Simulation summary

Task: estimate the hybrid DFT (HSE06) result for BaInO₂F (space group P-6m2, no. 187).
Answer: calculated band gap 3.5 eV

Task: estimate the DFT (PBE) result for the Li-Ni-Ga compound Li₃Ni₂Ga₃ (space group Pn-3m, no. 224).
Answer: formation energy -0.4 eV per atom

Q: What does DFT (r2SCAN) give for alpha-LiAlO2 (space group R-3m)?
A: The electronic permittivity by r2SCAN is 2.90.

Task: estimate the DFT (r2SCAN) result for calcium palladium germanide (Ca₂Pd₃Ge) (space group R-3m, no. 166).
Answer: volume 19 Å³ per atom

Task: estimate the PBEsol+DMFT at 600 K with a fixed double counting, paramagnetic result for zirconium iron phosphide (ZrFe₄P₂) (space group P4₂/mnm, no. 136) (double counting: fixed, kelvin: 600).
Answer: paramagnet's gap by DMFT 0.0 eV, mass enhancement by DMFT 1.6, electronic heat capacity coefficient γ by DMFT, per formula unit 31.9 mJ/(mol K²), paramagnet's largest lasting local moment along one axis by DMFT 0.4 μB and largest instantaneous local moment along one axis by DMFT 1.78 μB

Task: estimate the r2SCAN+rVV10 result for potassium tantalum nitride (KTaN₂) (space group P4₁2₁2, no. 92).
Answer: volume 18 Å³ per atom

Q: What does DFT (r2SCAN) give for Ti₂OF₅ (space group I4/mmm, no. 139)?
A: The formation energy is -3.6 eV per atom.

Task: estimate the r2SCAN+U result for nickel aluminum fluoride (NiAlF₆) (space group R-3, no. 148) (element: Li).
Answer: calculated band gap once filled with Li 5.52 eV

Task: estimate the a learned potential, which relaxed it where DFT didn't result for YO₂H (space group P6₃mc, no. 186).
Answer: volume, as a learned potential alone relaxes it 10.59 Å³ per atom, formation energy, as a learned potential alone relaxes it -2.794 eV per atom and energy above rivals, as a learned potential alone relaxes it 172 meV per atom

Q: What does hybrid DFT (HSE06) give for the La-Pd-Pt-Bi compound La₂PdPtBi₂ (space group P3m1, no. 156)?
A: The magnetic moment is 0.0 μB per atom.

Task: estimate the DFT (r2SCAN) result for NaAl(CO₃)₂ (space group R-3c, no. 167).
Answer: formation energy -2.1 eV per atom

Q: What does DFT (PBE) give for K2SrSn4 (space group R3m)?
A: The volume is 38 Å³ per atom.

Q: What does DFT (r2SCAN) give for nickel gold zinc nitride (Ni₆AuZnN₂) (space group Fm-3m, no. 225)?
A: The largest atomic moment is 0.07 μB, the magnetisation is 0.05 T, the size of the spin polarisation at Fermi level is 31 % and the lead of parallel spins over the best other order is 1 meV per magnetic atom.

Q: What does derived from the RPA on formation and cohesion (on PBEsol's orbitals) give for MgOsGe2 (space group Cmcm)?
A: The formation energy per Mg atom by the RPA is -0.65 eV.

Task: estimate the r2SCAN+U linear response result for nickel molybdenum oxide (NiMo₂O₆) (space group Pbcn, no. 60) (transition: Curie).
Answer: Curie-Weiss temperature by linear response 11 K

Task: estimate the DFT (PBE) result for Th3P4-type Ce₃S₄.
Answer: shear modulus 36 GPa and Young's modulus 92 GPa

Task: estimate the DFT (r2SCAN) result for the Co-Rh-Pt compound Co₂RhPt₂ (space group I4/mmm, no. 139).
Answer: largest atomic moment 2.28 μB, magnetisation 1.03 T, size of the spin polarisation at Fermi level 52 % and lead of parallel spins over the best other order 17 meV per magnetic atom

Q: What does DFT (r2SCAN) give for CsLi2AsS4 (space group I-42m)?
A: The volume is 25 Å³ per atom.

Task: estimate the DFT (r2SCAN) result for magnesium beryllium hydride (MgBe₂H₆) (space group Ibam, no. 72).
Answer: calculated least direct gap 5.57 eV

Task: estimate the r2SCAN+U result for FeSiO₄ (space group I-4, no. 82).
Answer: calculated band gap 1.2 eV

Task: estimate the r2SCAN+U result for FeVO(PO₄) (space group C2/c, no. 15).
Answer: formation energy -2.3 eV per atom

Task: estimate the DFT (r2SCAN) result for the Mo-Al compound MoAl₆ (space group Cmcm, no. 63).
Answer: density 3.68 g/cm³, energy above competing phases 120 meV/atom, cohesive energy 3.99 eV/atom and states at Fermi level 0.37 per eV per atom

Task: estimate the r2SCAN+rVV10 result for AlH₃AsO₃(OH)₃ (space group R3, no. 146).
Answer: formation energy -1.4 eV per atom

Q: What does DFT (r2SCAN) give for vanadium rhodium boride (V₂Rh₆B) (space group Fm-3m, no. 225)?
A: The formation energy is -0.4 eV per atom.

Q: What does hybrid DFT (HSE06) give for TiSnF8 (space group Pc)?
A: The calculated band gap is 6.5 eV.

Task: estimate the DFT (r2SCAN) result for magnesium iridium oxide (Mg₃IrO₆) (space group R-3, no. 148).
Answer: magnetic moment 0.0 μB per atom

Q: What does DFT (r2SCAN) give for Eu2HCl4 (space group R-3m)?
A: The density is 4.37 g/cm³, the energy above competing phases is 21 meV/atom and the cohesive energy is 4.04 eV/atom.

Q: What does r2SCAN+U+rVV10 give for KNiBrCl₂ (space group P4/mmm, no. 123)?
A: The largest atomic moment is 1.61 μB, the magnetisation is 0.00 T and the lead of parallel spins over the best other order is -154 meV per magnetic atom.

Q: What does hybrid DFT (HSE06) give for Sr2LaGaO5 (space group Fmmm)?
A: The calculated least direct gap is 5.06 eV.

Q: What does r2SCAN+rVV10 give for graphitic C₃N₄ (space group P-6m2, no. 187)?
A: The formation energy is 0.3 eV per atom.

Q: What does r2SCAN+rVV10 give for silver lead tin iodide (Ag₂PbSnI₆) (space group R3, no. 146)?
A: The formation energy is -0.5 eV per atom.

Experiment gives Th2N2Te (I4/mmm) a volume of 21.81 Å³/atom (diffraction).
Q: What does DFT (r2SCAN) give for Th₂N₂Te (space group P-3m1, no. 164)?
A: The volume is 22 Å³ per atom.